DFT results

Compound & Space group & Case & Functional & Remark & Result & experiment \\
\hline
LuGaAl2O6 & R3 & - & MACE-MPA-0+D3(BJ) (machine-learned potential) & - & shear modulus (VRH average) 95.11 GPa; Young's modulus (Voigt–Reuss–Hill average) 246.6 GPa; elastic stiffness coefficient c$_{11}$ 362.8 GPa; elastic stiffness coefficient c$_{12}$ 171.8 GPa; elastic stiffness coefficient c$_{13}$ 116.5 GPa; elastic stiffness coefficient c$_{33}$ 300.3 GPa & - \\
gamma-CuTi-type TiAg & - & +0.75% uniaxial strain along [100] & PET-MAD-S 1.6 (machine-learned potential) & without LO-TO splitting & ω$_{max}$(Γ) 309 cm^-1 & - \\
LiLaVAs$_{2}$ & Pmmm & spins alternating (010) planes & GGA-PBEsol & - & net magnetic moment μ 0.00 μ_B/atom & - \\
AgCu$_{5}$Sb$_{2}$ & Amm2 & - & GGA-PBE & - & lattice constant a 4.207 angstrom; b lattice parameter 5.718 angstrom; cell parameter along the c axis 10.82 angstrom; mass density 8.540 g/cm³; mean NN distance 2.615 angstrom; shortest Sb–X distance (X in the first shell) 2.723 angstrom & - \\
AuCuAl$_{2}$ & P$\bar{3}$m1 & - & GGA-PBEsol & - & lowest Γ-point phonon frequency excluding acoustic modes (imaginary reported as negative) 102.5 cm^-1 & - \\
rock salt germanium telluride & - & - & GGA-PBEsol & - & theoretical band gap 0.33 eV & GeTe (R3m): optical gap = 0.8 eV (crystalline, approximate absorption edge, probably Burstein-shifted above the true gap) \\
YAsSe$_{2}$Te & - & sheet & GGA-PBEsol & doubtful & IP 6.63 eV & - \\
alpha-thallium & - & - & PET-MAD-S 1.6 (machine-learned potential) & - & elastic stiffness coefficient c$_{11}$ 12.68 GPa; elastic stiffness coefficient c$_{12}$ 46.19 GPa; elastic stiffness coefficient c$_{13}$ 21.07 GPa; elastic stiffness coefficient c$_{33}$ 37.86 GPa; elastic stiffness coefficient c$_{44}$ 0.26 GPa & C11 = 40.8 GPa (hexagonal, single crystal, 298 K, adiabatic), C12 = 35.4 GPa (single crystal, 300 K, ultrasonic pulse-echo), C13 = 29 GPa (hexagonal, single crystal, 298 K, adiabatic), C33 = 52.8 GPa (hexagonal, single crystal, 298 K, adiabatic), C44 = 7.2 GPa (α-Tl, hcp) \\
NaNdS$_{2}$ & R$\bar{3}$m & +1% biaxial strain in the (0001) plane & GGA-PBE & - & net magnetic moment μ 0.75 μ_B/atom & - \\
rhodium aluminide & Pm$\bar{3}$m & on the lattice of RhIn & GGA-PBE & - & density of states within about 0.2 eV of the Fermi energy 0.461 states/eV per atom; directionally averaged bare plasma frequency 4.304 eV; direction-averaged ρλ 17.88 10⁻¹⁶ Ω m² & - \\
cubic tungsten carbide & - & -1.5% biaxial strain in the (110) plane, other dimensions held & GGA-PBEsol & - & lowest Γ-point phonon frequency excluding acoustic modes (imaginary reported as negative) 449.5 cm^-1 & - \\
zirconium titanate & P$\bar{4}$m2 & - & rigid-ion Morse (force field) & - & mean atomic volume 11.3 Å^3/atom & - \\